DFT results

Pt2 Si1 Ta1 (#26) / r²SCAN+SOC (remark: doubtful: it includes the strain energy of another functional's geometry) / formation energy -0.61 eV/atom
TiSb (P63/mmc), started as wurtzite / SCAN (remark: doubtful: it includes the strain energy of another functional's geometry) / formation energy -0.14 eV/atom [measured: formation enthalpy = -126.6 kJ/mol (powder, 298 K, high-temperature direct synthesis calorimetry)]
Ta5AlC6 (Pmmm) / r²SCAN+rVV10 (remark: doubtful: it includes the strain energy of another functional's geometry) / formation energy -0.59 eV/atom
Ca2 Cl3 P1 Sn1 (#123) / DFT (r2SCAN) / formation energy -1.71 eV/atom